Simulation summary

Task: estimate the r2SCAN+D3(BJ)-ATM result for BaTiO3 in No. 148.
Answer: atomic volume 14 Å³/atom
Experimentally, BaTiO3 (R3m) has a volume of 12.84 Å³/atom (diffraction).

Q: What does vdW-DF2 give for Cd5S2Se3 in No. 160 (+1% biaxial strain in the (0001) plane)?
A: The atomic volume is 31 Å³/atom.

Task: estimate the PET-MAD-S 1.6 (machine-learned potential) result for Nb4AuGaC2 in P-6m2.
Answer: atomic volume 15 Å³/atom

Q: What does MS-PBEl give for Ca3Ga2O6 in No. 139 (at 6 GPa)?
A: The atomic volume is 12 Å³/atom.

Task: estimate the LDA result for CsRbK2S2 in P4mm.
Answer: atomic volume 32 Å³/atom

Q: What does PET-OMat-S (machine-learned potential) give for Hf3NbC2N2 in P4/mmm?
A: The atomic volume is 12 Å³/atom.

Task: estimate the vdW-DF2 result for LaFe2SiP in No. 107.
Answer: atomic volume 17 Å³/atom

Task: estimate the SevenNet-l3i5 (machine-learned potential) result for LaHg3Al in No. 107 (+1% biaxial strain in the (001) plane).
Answer: atomic volume 25 Å³/atom